formula  symmetry  method  theoretical band gap [eV]  experiment
Cs3AuSn4  R3m  DFT (r2SCAN)  1.16  -
Li₂LuYO₄  Pmc2₁  hybrid DFT (HSE06)  6.30  -
matlockite-type barium fluorobromide  -  hybrid DFT (HSE06)  6.10  band gap 8.3 eV (excitation spectrum threshold)
FeRuRhGe  F-43m  DFT (r2SCAN)  0.00  -
IrPSe  Pmn2₁  hybrid DFT (HSE06)  1.56  -
EuCuSb  P6₃/mmc  DFT (r2SCAN)  0.00  -
KLuTe₂  P6₃/mmc  r²SCAN+rVV10  1.62  -
alpha-Sr2CrO4  I4/mmm  DFT (r2SCAN)  0.00  Sr2CrO4 (I4/mmm): band gap 0.3 eV (film, in-plane optical conductivity)
CsTaTe₃  P6₃mc  DFT (r2SCAN)  0.00  -
AgBeAsO₄  R3̄m  r²SCAN+rVV10  2.33  -
C₂H₈B₆O₉  P3₁21  r²SCAN+rVV10  6.41  -
NaCl-type silver fluoride  -  PBE0  2.21  band gap 2.8 eV (4.8 K)